crystal & space group & theory & atomic volume [Å3/atom] & measured \\
\hline
intermetallic RuCo$_{2}$Ga$_{4}$ & #139 & PET-OMat-S (machine-learned potential) & 14.1 & - \\
intermetallic NbMo$_{4}$ & #87 & r2SCAN+rVV10 & 15.9 & - \\
Na$_{2}$PuCl$_{6}$ (sodium plutonium chloride) & #12 & DFT-PBEsol & 28.0 & - \\
intermetallic SrCd$_{6}$Zn$_{4}$ & #187 & DFT-r2SCAN & 20.9 & - \\
intermetallic Gd$_{2}$Au$_{2}$Sn & #127 & DFT-PBEsol & 23.3 & - \\
Y$_{2}$HfC$_{3}$ (yttrium hafnium carbide) & #12 & DFT-r2SCAN & 14.9 & - \\
Zr$_{4}$C$_{3}$P & #166 & MACE-MPA-0 (machine-learned potential) & 14.3 & - \\
Au$_{4}$In$_{3}$SbO$_{8}$ & #166 & DFT-r2SCAN & 15.3 & - \\
intermetallic Hf$_{4}$VGa$_{3}$ & #140 & DFT-PBEsol & 17.6 & - \\
SrZnBiH & P3m1 & DFT-PBEsol & 21.7 & - \\
intermetallic ZrPdCuIn & #216 & PET-MAD-S 1.6 (machine-learned potential) & 17.1 & - \\
La$_{2}$CrO$_{6}$ (lanthanum chromium oxide) & #15 & DFT-r2SCAN & 14.2 & volume = 14.26 Å³/atom (diffraction) \\
intermetallic Y$_{2}$Co$_{2}$Sn & #10 & DFT-r2SCAN & 20.8 & - \\
RbSrSb (rubidium strontium antimonide) & #129 & r2SCAN+D4 & 45.6 & - \\
Rb$_{2}$TeCl$_{6}$ (rubidium hexachlorotellurate(IV)) & #87 & DFT-PBEsol & 29.6 & Rb2TeCl6 (Fm-3m): volume = 29.77 Å³/atom (diffraction) \\
V6FeIr & Pm-3 & DFT-PBEsol & 12.7 & - \\